At the r2SCAN level, B2Mn5P (I4/mcm, tetragonal) shows a net magnetic moment of 1.31 μB/atom. Measurements on it find a saturation moment per atom of 0.6675 μB (polycrystal, 5 K, SQUID magnetometry).